First-principles data

Task: estimate the r2SCAN result for La2ScTiO6 [#123] (under an applied pressure of 4.5 GPa) (remark: doubtful).
Answer: net magnetic moment 0.09 μB per atom

Task: estimate the r2SCAN result for KBiSn2O6 [#38].
Answer: calculated band gap 2.05 eV

Q: What does PBEsol give for Zn2AsF [#160] (remark: without LO-TO splitting)?
A: The highest zone-center phonon frequency is 343 cm⁻¹.

Q: What does PET-OMAD-S (machine-learned potential) give for TiMoN2 [#123] (remark: without LO-TO splitting)?
A: The highest zone-center phonon frequency is 563 cm⁻¹.

Q: What does PBE give for cubic perovskite ScLaO3?
A: The calculated smallest direct gap is 2.856 eV.
Experiment gives ScLaO3 (Pnma) a band gap of 6.0 eV (onset of optical conductivity).

Q: What does PET-OMat-S (machine-learned potential) give for Li2InPTe [#123]?
A: The shear modulus (Hill average) is 15.69 GPa, the Young's modulus (Hill average) is 41.57 GPa, the elastic constant C11 is 73.62 GPa, the elastic constant C12 is 66.23 GPa, the elastic constant C13 is 8.18 GPa and the elastic constant C33 is 63.14 GPa.

Task: estimate the PBE result for Rh [Fm-3m] (at 3 GPa).
Answer: density of states within about 0.2 eV of the Fermi level 1.261 states/eV per atom and mean Fermi velocity 6.259 10⁵ m/s

Q: What does optB88-vdW give for Bi2S3 [#166] (biaxial ε∥ = -0.75%, (0001) plane) (remark: without LO-TO splitting)?
A: The highest zone-center phonon frequency is 257 cm⁻¹.

Q: What does PBE+D3(BJ) give for WMoSe6 [Pmma]?
A: The calculated band gap is 0.00 eV.

Q: What does SevenNet-l3i5 (machine-learned potential) give for ordered MgZr0.5Ti0.5O3 [#123]?
A: The elastic constant C44 is 45.15 GPa.

Task: estimate the AM05 result for YScTa2O8 [P2] (+0.8% biaxial strain in the (001) plane).
Answer: calculated smallest direct gap 4.158 eV

Task: estimate the PBE result for Ru3Co2Cu [#6].
Answer: volume 12.6 Å³ per atom

Task: estimate the HSE06@PBE result for C [Fd-3m].
Answer: calculated band gap 5.22 eV
Experiment gives it a band gap of 5.45 eV (diamond, 298 K).

Q: What does r2SCAN give for Hf2Si3C3Sn2 [#160] (using the Pb2Si3C3Sn2 cell parameters)?
A: The density of states within about 0.2 eV of the Fermi level is 0.501 states/eV per atom.

Task: estimate the RPBE result for Ta2NbN3 [#143].
Answer: density of states within about 0.4 eV of the Fermi level 0.113 states/eV per atom

Q: What does rigid-ion Morse (force field) give for Ruddlesden-Popper Sr2ZrO4 (+1% axial strain along [110] at fixed cross-section)?
A: The energy relative to the unstrained cell is 1.046 meV/atom and the uniaxial stress, positive in tension is 2.102 GPa.

Q: What does PBE give for CoMg2 [#164]?
A: The formation energy is 0.23 eV per atom.

Q: What does PBE+U give for Rb2Co6O7 [#58]?
A: The volume is 13.9 Å³ per atom.

Task: estimate the PBEsol result for a 2D form of ordered W0.5Mo0.5STe (biaxial in-plane strain ε = +2%) (remark: doubtful).
Answer: hole mass (harmonic mean over directions) 0.503 m_e

Q: What does HSEsol give for ordered Ge0.1Si0.9 [#82] (biaxial ε∥ = -0.8%, (001) plane)?
A: The calculated smallest direct gap is 1.664 eV.

Task: estimate the PBEsol result for a 2D form of BSb.
Answer: lattice constant a 3.701 Å, mean distance to the nearest neighbour 2.137 Å, height between the outermost atoms 0.000 Å, shortest distance from Sb to its first shell of neighbours 2.137 Å and longest distance from Sb to its first shell of neighbours 2.137 Å

Q: What does SevenNet-0 (machine-learned potential) give for Pb2FeNbO6 [P4/mmm]?
A: The volume is 13.4 Å³ per atom.

Task: estimate the PBEsol result for Li4NCl [#166] (biaxial ε∥ = -2%, (0001) plane) (remark: without LO-TO splitting).
Answer: highest zone-center phonon frequency 622 cm⁻¹

Q: What does PBE give for AgAuF4 [I4/mcm] (remark: doubtful)?
A: The mean distance to the nearest neighbour is 2.077 Å.

Task: estimate the LDA result for ordered Cd0.25Zn0.75S0.75Te0.125Se0.125 [#6] (biaxial ε∥ = +2%, (100) plane).
Answer: mean electron effective mass 0.10 electron masses

Task: estimate the PBE0@PBE result for HfPtS4 [P2/m] (+2% biaxial strain in the (100) plane, other dimensions held).
Answer: calculated smallest direct gap 2.527 eV

Q: What does r2SCAN give for Pb3AsPO8 [#160] (under an applied pressure of 8 GPa)?
A: The calculated band gap is 3.81 eV.

Q: What does PBEsol give for bromellite (BeO) (biaxial ε∥ = +1.6%, (10-10) plane) (remark: without LO-TO splitting)?
A: The highest zone-center phonon frequency is 856 cm⁻¹.
In experiments on unstrained BeO (bromellite, P63mc), the highest zone-centre phonon is 1097 cm⁻¹ (Raman).

Q: What does GFN1-xTB (tight binding) give for ordered Hf0.25Ti0.75O2 [#8] (remark: doubtful)?
A: The hole mass (harmonic mean over directions) is 3.280 m_e.

Q: What does AM05 give for ordered HgSe0.5Te0.5 [#115]?
A: The volume is 32.1 Å³ per atom.

Q: What does PBEsol give for L12 TaRh3?
A: The density of states within about 0.2 eV of the Fermi level is 0.554 states/eV per atom and the mean Fermi velocity is 5.106 10⁵ m/s.

Task: estimate the LDA result for Cr3Si-type V3Ni.
Answer: density of states within about 0.2 eV of the Fermi level 1.424 states/eV per atom